- Ti$_6$MoCu [Pmmm, no. 47]: EAM (force field) (remark: doubtful: it relaxed to a cell whose proportions differ from the given one's by over 8%) frequency of the lowest Γ-point optical mode (negative values denote imaginary frequencies) 61.69 cm-1
- FeNi [R-3m]: PBEsol V/N 11 Å3/atom; vs experiment: FeNi (P4/mmm): volume = 11.49 Å³/atom (diffraction)
- sellaite (MgF$_2$): CHGNet 0.3.0 (machine-learned potential) (remark: without LO-TO splitting) highest phonon wavenumber at q = 0 (without LO–TO splitting) 459 cm-1; vs experiment: highest zone-centre phonon = 511.2 cm⁻¹ (rutile, single crystal, 300 K, Raman spectroscopy)
- CsBaTeF [P4/nmm, no. 129]: LMBJ (remark: doubtful) hole effective mass (harmonic mean over directions) 1.674 m0